| Formula | Symmetry | System | lab value | Method | Remark | Result |
|---|---|---|---|---|---|---|
| InNaI₂O₆ | Pc | +1.5% biaxial strain in the (001) plane | - | DFT-PBEsol | doubtful | electron effective mass 1.24 m_e |
| Ru₂LaKO₆ | I-42m | - | - | LAK | - | magnetic moment 0.40 μB/atom |
| Ta2HfSi6 | C222 | - | - | DFT-PBEsol | - | density of states within about 0.2 eV of the Fermi level 0.209 states/eV per atom |
| Al₂Mo₃Ti₃C₄ | P3m1 | at 10 GPa | - | PET-OMat-S (machine-learned potential) | - | volume 11.9 Å³/atom |
| AlRuLa₂O₆ | R-3 | -1% uniaxial strain along [0001] | - | DFT-PBEsol | - | volume 11.5 Å³/atom |
| RuHfSr₂O₆ | P4/mmm | - | - | SevenNet-0 (machine-learned potential) | - | lowest optical phonon at the zone centre (negative if imaginary) 51.70 cm⁻¹ |
| SnCdS₂ | R-3m | - | - | DFT-PBE | - | volume 23.2 Å³/atom |
| VMg₄N₄ | P-43m | - | - | WC | - | magnetic moment 0.11 μB/atom |
| Ni₂MnGe₂ | Cmcm | -3% biaxial strain in the (100) plane | - | DFT-PBE | doubtful | density of states within about 0.2 eV of the Fermi level 1.434 states/eV per atom; energy relative to the unstrained cell 13.81 meV/atom; mean in-plane stress, positive in tension -5.602 GPa |
| Zr₃SrO₆ | R32 | at 5 GPa | - | MACE-MPA-0+D3(BJ) (machine-learned potential) | - | volume 12.9 Å³/atom |
| In2SeS | Pmn21 | - | - | DFT-PBE | - | volume 27.4 Å³/atom |
| Al₆NP₃Sb₂ | P3m1 | at 3 GPa | - | DFT-PBE | - | density of states within about 0.4 eV of the Fermi level 0.108 states/eV per atom |
| ZrCd3 | Pm-3m | - | - | DFT-PBE | - | density of states within about 0.2 eV of the Fermi level 0.826 states/eV per atom; mean Fermi velocity 3.896 10⁵ m/s |
| HfSiO₄ | C2 | at 3 GPa | - | DFT (LDA) | doubtful | electron effective mass 0.90 m_e |
| ordered In₀.₂₅Ga₀.₇₅N | P6₃mc | - | In0.25Ga0.75N (alloy, wurtzite, P63mc): band gap 2.71 eV (film, spectroscopic ellipsometry) | PBE0@PBE | - | theoretical band gap 2.94 eV |
| Mn₂P | P-62m | - | - | SevenNet-0 (machine-learned potential) | - | formation energy -0.54 eV/atom |
| Pb2SSe | Pmm2 | - | - | PET-OMAD-S (machine-learned potential) | doubtful | volume 27.1 Å³/atom |
| ordered CuInS₁.₅Se₀.₅ | C2 | - | - | DFT-PBEsol | - | bulk modulus 72 GPa |
| SnGeSiO₆ | P2 | - | - | r2SCAN+rVV10 | doubtful | hole mass (harmonic mean over directions) 2.770 m_e |
| WZ GaAs | - | - | GaAs (F-43m): bulk modulus 75.4 GPa (298 K, adiabatic) | PET-OMat-S (machine-learned potential) | - | bulk modulus 58 GPa |
| Si2GeN4 | P21/m | -1.2% biaxial strain in the (100) plane | - | PET-OMat-S (machine-learned potential) | - | energy relative to the unstrained cell 4.320 meV/atom; mean in-plane stress, positive in tension -5.248 GPa |
| In₃Sc₄N₇ | C2/m | - | - | optB88-vdW | doubtful: it includes the strain energy of another functional's geometry | formation energy -1.37 eV/atom |
| Hf₂ScKO₆ | I-42m | - | - | DFT-r2SCAN | doubtful | electron effective mass 4.68 m_e |
| TiPd2Zn | P4/mmm | - | - | MACE-MPA-0 (machine-learned potential) | - | formation energy -0.58 eV/atom |
| ordered Cd₀.₅Zn₀.₅Se | R3m | +3% biaxial strain in the (0001) plane, other dimensions held | unstrained Cd0.5Zn0.5Se (alloy, F-43m): band gap 2.1 eV (experimental value quoted from Adachi's 2009 compilation) | DFT (LDA) | - | theoretical band gap 0.42 eV |
| TiHfPbSrO₆ | Pmmm | -1.5% biaxial strain in the (001) plane | - | DFT (LDA) | - | hole mass (harmonic mean over directions) 0.488 m_e |
| PbSi₂CGe₂ | Imm2 | - | - | DFT-r2SCAN | - | formation energy 0.28 eV/atom |
| c-BN | - | +2% biaxial strain in the (001) plane, other dimensions held | BN (hexagonal (h-BN), P63/mmc): smallest direct gap 6.45 eV (film, doped, 300 K, photocurrent excitation spectroscopy) | PBE0 | - | theoretical smallest direct gap 10.80 eV |
| Ti₂CN | P3m1 | - | - | LAK | doubtful: it includes the strain energy of another functional's geometry | energy relative to the P-3m1 order -14.39 meV/atom |
| C15 LaNi2 | Fd-3m | -1.5% biaxial strain in the (001) plane | - | DFT-PBE | - | density of states within about 0.2 eV of the Fermi level 0.584 states/eV per atom; energy relative to the unstrained cell 2.536 meV/atom; mean in-plane stress, positive in tension -1.810 GPa |
| ordered Zn₀.₅Hg₀.₅I₂ | P-4m2 | - | - | PET-OMat-S+D3(BJ) (machine-learned potential) | - | bulk modulus 15 GPa |
| pyrite-type HAlO₂ | - | +1.6% uniaxial strain along [001] | - | SCAN | - | hole mass (harmonic mean over directions) 1.131 m_e; energy relative to the unstrained cell 2.006 meV/atom; uniaxial stress, positive in tension 6.691 GPa |